HSE gives PtAu [Pm-3m] a theoretical E_gap of 0.0 eV. In experiments on Au0.5Pt0.5 (alloy), the band gap is 0 eV (metallic, no gap). HSE gives NaAg2InCl6 [No. 146] a theoretical E_gap of 3.5 eV. DD-r2SCANH gives Lu2S2Te [No. 71] (same cell size and shape as Sc2S2Te) a theoretical E_gap of 2.1 eV. r2SCAN+rVV10 predicts that SnVAsO6 [No. 149] (remark: not the ground state) has a theoretical E_gap of 0.0 eV. SCAN predicts that hexagonal close-packed titanium (+1.5% [11-20]/[1-100] shear strain) has a theoretical E_gap of 0.0 eV. Measurements on unstrained Ti (P63/mmc) find a band gap of 0 eV (a metal, no gap). r²SCAN predicts that Au2Al2SSe3 [No. 5] has a theoretical E_gap of 2.3 eV. r²SCAN gives Tl2ZrF6 [No. 164] ((0001) plane strained biaxially by +2%) a theoretical E_gap of 5.4 eV. HSE predicts that AlSb [P42/mnm] has a theoretical E_gap of 1.3 eV. In experiments on AlSb (sphalerite, F-43m), the band gap is 1.58 eV (300 K, indirect). HSE gives Y2SiSe [I41/amd] a theoretical E_gap of 0.0 eV. HSE03+SOC gives LiAg2SO4F [P-42m] a theoretical E_gap of 2.6 eV. ωB97X gives zinc-blende ZnS ((111) plane strained biaxially by +1%) a theoretical E_gap of 7.9 eV. Experimentally, unstrained ZnS (zincblende, F-43m) has a band gap of 3.68 eV (300 K). HSE predicts that ZrScRu2Co4C2 [No. 139] has a theoretical E_gap of 0.0 eV. HSE predicts that KC [Immm] has a theoretical E_gap of 4.6 eV. sX-LDA predicts that InAl2BP4 [No. 160] (under 16 GPa pressure) has a theoretical E_gap of 0.0 eV. HSE predicts that InGa2AlSb4 [No. 82] (+1% axial strain in the [110] direction) has a theoretical E_gap of 0.9 eV. r²SCAN predicts that Pt2Co3 [No. 166] has a theoretical E_gap of 0.0 eV. HSE gives Ba2MgTe2F2 [No. 115] a theoretical E_gap of 3.2 eV. HSE predicts that herzenbergite (tin monosulfide) (under 1.5 GPa pressure) has a theoretical E_gap of 1.1 eV. In the lab, SnS (Pnma) at ambient pressure shows a band gap of 1.1 eV. HSE predicts that In2Al5P3As4 [No. 160] (-4.5% strain along the [0001] axis, no transverse cell relaxation) has a theoretical E_gap of 1.7 eV. r2SCAN+rVV10+SOC predicts that CsPb2F5 [No. 139] (-0.8% axial strain in the [100] direction) has a theoretical E_gap of 3.6 eV. HISS predicts that SrNb2Cu2 [I4/mmm] (on the lattice of SrNb2Ir2) has a theoretical E_gap of 0.0 eV. HISS predicts that KAg2 [No. 74] has a theoretical E_gap of 0.0 eV. HSE gives ZnSnO3 [Pnma] a theoretical E_gap of 3.1 eV. As measured, ZnSnO3 (R-3) has an optical gap of 3.7 eV (at an unstated temperature, by optical absorption). HSE12s gives TiPdPtGa [No. 216] a theoretical E_gap of 0.0 eV. r2SCAN+SOC predicts that Na2SnSTe2 [No. 156] (same cell size and shape as Ag2SnSTe2) has a theoretical E_gap of 0.0 eV. r2SCAN-L predicts that InAl3P2As2 [No. 160] (+2% biaxial strain in (0001), no Poisson relaxation) has a theoretical E_gap of 1.7 eV. r²SCAN predicts that HfSn3O8 [P-4m2] (-1.5% uniaxial strain along [001]) has a theoretical E_gap of 3.0 eV. HSE gives ZnV2O6 (zinc metavanadate) [No. 38] a theoretical E_gap of 3.3 eV. In the lab, ZnV2O6 (C2/m) shows a band gap of 2.09 eV (powder, diffuse reflectance). MS-PBEl gives AgAlO2 [P63/mmc] (+3% uniaxial strain along [0001], other dimensions held) a theoretical E_gap of 1.3 eV. Experimentally, AgAlO2 (Pna21) has an optical gap of 2.8 eV (give or take 0.1, at an unstated temperature, by diffuse reflectance, on a powder). PBE0 predicts that CsCl2 [No. 12] (same cell size and shape as CsBr2) has a theoretical E_gap of 5.0 eV. HSE gives Ni6AlAs [No. 123] a theoretical E_gap of 0.0 eV. DD-r2SCANH gives wurtzite BeO [P63mc] (-1% uniaxial strain along [11-20]) a theoretical E_gap of 11.6 eV. In the lab, unstrained BeO (P63mc) shows a band gap of 10.6 eV.